DFT results

## Ba2Ir2SnSi [#99]
r²SCAN+rVV10 results
Sn 5p PDOS per atom integrated over occupied states: 3.2
centroid of the occupied Sn 5p PDOS (E_F = 0): -3.01 eV
Si 3p PDOS per atom integrated over occupied states: 3.1
centroid of the occupied Si 3p PDOS (E_F = 0): -3.45 eV

## SrPtZn2 [Pnma]
r²SCAN results
plasma energy: 3.05 eV
square root of the mean-square Fermi velocity: 4.57 ×10⁵ m/s
electrical resistivity times electron MFP: 25.5 ×10⁻¹⁶ Ω m²
ħω_p,min: 2.67 eV
maximum plasma frequency: 3.58 eV
ρλ along the most favorable axis: 18.8 ×10⁻¹⁶ Ω m²

## BiCuF6 [#148]
HSE results
computed VBM–CBM gap: 2.2 eV

## CsFe(SO4)2 [P-3]
r²SCAN+U results
pressure derivative of the band gap: 35.4 meV/GPa
computed bandgap volume deformation potential α_V: -0.99 eV
computed dE_g^dir/d ln V: -0.99 eV
normalized volume derivative of the magnetic moment, (V/M)(dM/dV): 0.00
hydrostatic bulk modulus: 28.1 GPa

## TiPdZn [P-3m1]
r²SCAN results
plasma energy: 2.80 eV
square root of the mean-square Fermi velocity: 3.64 ×10⁵ m/s
electrical resistivity times electron MFP: 23.9 ×10⁻¹⁶ Ω m²
ħω_p,min: 2.69 eV
maximum plasma frequency: 2.85 eV
ρλ along the most favorable axis: 23.1 ×10⁻¹⁶ Ω m²

## Au5ZnIn [#63]
r²SCAN results
ratio of absorption cross-section to particle volume for a small sphere suspended in water at wavelengths of 400 to 700 nm: 18 μm²/μm³
ratio of absorption cross-section to particle volume for a small sphere suspended in water at wavelengths of 700 to 1350 nm: 3.2 μm²/μm³

## scheelite-type TbCrO4
r²SCAN+U results
ratio of bulk modulus to shear modulus: 2.55
v_l: 6.16 km/s
transverse elastic wave velocity v_t: 3.12 km/s
average sound speed v_avg: 3.50 km/s
θ_D: 458 K
minimum lattice thermal conductivity κ_min: 1.3 W/(m K)

## CsTiBr4 [C2/c]
r²SCAN+U+rVV10 results
minimum titanium–bromine bond distance d_min: 2.49 Å
minimum cesium–bromine bond distance d_min: 3.50 Å

## SrMgPt [P-62m]
r²SCAN results
bulk modulus: 58 GPa

## La6GaSi2 [Immm]
r²SCAN results
ratio of absorption cross-section to particle volume for a small sphere suspended in water at wavelengths of 400 to 700 nm: 17 μm²/μm³
ratio of absorption cross-section to particle volume for a small sphere suspended in water at wavelengths of 700 to 1350 nm: 4.6 μm²/μm³

## C14H15ClN2OPd [#2]
r²SCAN+rVV10 results
effective electron mass along a direction 3° from [010]: 2.4 mₑ
electron mass 14° off the [10−1] direction: 22 mₑ
effective electron mass at 22° to the a* axis: 41 mₑ

## LuAsP4 [#11]
r²SCAN results
avg. Bader charge (Lu): 1.83 e
avg. Bader charge (As): -0.36 e
avg. Bader charge (P): -0.37 e

## MgPt2Cu [I4/mmm]
r²SCAN results
width of the energy range where the principal components of Re ε differ in sign: 0.00 eV
⟨ε_2^inter⟩ (800–2500 nm): 27

## h-BN [#194]
r²SCAN+rVV10 results
bulk modulus: 144 GPa
lab value: bulk modulus = 27.4 GPa (hexagonal layered, AA' stacking, 300 K, high-pressure powder XRD in diamond anvil cell)

## CsAg3Cl4 [#65]
r²SCAN+rVV10 shifted to the HSE06 gap results
RI (long-wavelength limit): 1.86
ε_∞: 3.46
589 nm refractive index: 1.91
long-wavelength birefringence: 0.208
birefringence at 589 nm: 0.245
photon energy hν at the 1 per micron onset of direct absorption: 3.38 eV

## Ta2NbGe [Cmcm]
r²SCAN results
unscreened Drude plasma energy: 3.55 eV
minimum unscreened plasma energy over polarizations: 3.21 eV
energy of the lowest plasmon mode: 20.72 eV
α_s (opaque sample): 43 %
visible transmittance T_vis at a film thickness of 10 nm: 20 %
width of the energy range where the principal components of Re ε differ in sign: 0.00 eV

## MnPd3Ga2 [#123]
r²SCAN results
largest sphere-integrated spin magnetisation: 4.22 μB

## CsZnNpTe3 [#63]
r²SCAN+rVV10 results
m_e*: 0.42 mₑ

## SrPdAu4In [#119]
r²SCAN results
Sr 4d projected DOS at the Fermi level (states/eV per Sr atom): 0.50
Pd 4d projected DOS at the Fermi level (states/eV per Pd atom): 0.60
Au 5d projected DOS at the Fermi level (states/eV per Au atom): 0.091
In 5s projected DOS at the Fermi level (states/eV per In atom): 0.080
In 5p projected DOS at the Fermi level (states/eV per In atom): 0.50

## La5YSe6 [C2/m]
r²SCAN+rVV10 results
shear modulus: 34.4 GPa
elastic modulus (E): 89.9 GPa
negative ratio of transverse to axial strain: 0.31
ρ_calc: 6.37 g/cm^3
hydrostatic bulk modulus: 77.4 GPa
elastic anisotropy (universal index): 4.0

## MnCuAu6 [#12]
r²SCAN results
ρλ figure of merit along the worst transport axis: 17.0 ×10⁻¹⁶ Ω m²

## Yb3Sn5 [#63]
r²SCAN results
real permittivity ε′ at 633 nm: -5.2
imaginary part of the dielectric function at 633 nm: 29

## AgHg2RhF8 [#10]
r²SCAN+rVV10 shifted to the HSE06 gap results
refractive index n at 32° from [100] (λ = 589 nm): 1.85
n (E ∥ b, λ = 589 nm): 1.96
index of refraction at 589 nm for light polarized 43° from the c-axis: 2.01

## ErNiAl [#189]
r²SCAN results
Er 5d projected DOS at the Fermi level (states/eV per Er atom): 0.81
Ni 3d projected DOS at the Fermi level (states/eV per Ni atom): 0.49
Al 3p projected DOS at the Fermi level (states/eV per Al atom): 0.63